DFT results

PBE0@PBE gives a 2D slab of trigonal ZrMo2O8 (zirconium molybdate) [P-3m1] (3L) an ionization potential of 10.4 eV.
GGA-PBE predicts that a (11-20) slab of rhombohedral ordered In0.5Al0.5P0.5As0.5 [R3m] (slab thickness = 6.2 Å) has a theoretical band gap of 0.5 eV.
GGA-PBEsol predicts that a neutral Si vacancy in NbSiC2 [P63mc] (32-atom cell) (remark: doubtful: the average over energy may be far from the value at the Fermi level itself, and can even change the other way) has a density of states within about 0.4 eV of the Fermi level of 0.384 states/eV per atom.
LDA (VWN) predicts that rhombohedral ordered Mg0.5Zn0.5O [R-3m] (biaxially strained by -3% in the (0001) plane ({111} in cubic notation)) has a theoretical widest gap near the Fermi level of 2.788 eV and a theoretical gap between filled and empty levels of 2.788 eV. In experiments on Mg0.5Zn0.5O (alloy), the band gap is 4.5 eV (film, metastable solid solution).
LDA gives a neutral H interstitial in Cr2CGe MAX phase (32-atom supercell, referenced to the pure elements) (remark: doubtful: it includes the strain energy of another functional's geometry) a formation energy of 0.8 eV.
MACE-MPA-0 (machine-learned potential) gives rock-salt magnesium oxide a shear modulus (Hill average) of 114.3 GPa, a Young's modulus (Hill average) of 272.7 GPa, an elastic constant C11 of 265.5 GPa, an elastic constant C12 of 88.88 GPa, an elastic constant C44 of 135.9 GPa and a Poisson's ratio (Hill average) of 0.193. Experiment gives it a shear modulus of 128 GPa, a Young's modulus of 320 GPa (cubic), a C11 of 291 GPa (single crystal), a C12 of 95.1 GPa (periclase, single crystal, 298 K), a C44 of 155 GPa (rocksalt (cubic periclase), single crystal, 300 K, Brillouin light scattering) and a Poisson's ratio of 0.185 (isotropic average of measured elastic constants).
GGA-PBE predicts that a (010) slab of monoclinic ordered Ga0.75Al0.25N [Cm] (slab thickness = 6.3 Å) (remark: doubtful: it includes the strain energy of another functional's geometry) has a surface energy of 1.9 J/m2.
GGA-PBE gives the (110) surface of HfReS2Te2 [Imm2] (15.8 Å film) a surface energy of 0.3 J/m2.
GGA-PBEsol gives a neutral Al interstitial in rhombohedral InAlS3 [R3c] (30-atom supercell, referenced to the pure elements) (remark: doubtful: it includes the strain energy of another functional's geometry) a formation energy of 1.3 eV.
r²SCAN gives substitutional Cl on the O site (12-fold site) in monoclinic La2O3 (lanthanum oxide) [C2/m] ((11-20)-oriented, in-plane biaxial strain of -4.5%, 1 of 15 sites doped) (remark: doubtful: it includes the strain energy of another functional's geometry) a substitution energy of 4.0 eV.
r²SCAN predicts that a (10-10) slab of hexagonal ordered Si0.5Ge0.5 [P6_3mc] (H-terminated 13.6 Å slab) has a surface energy relative to the bulk and H2 molecules of 0.214 J/m².
GGA-PBEsol gives a neutral Nb vacancy in ilmenite-type sodium niobate (40-atom supercell, referenced to the pure elements) a formation energy of 17.5 eV.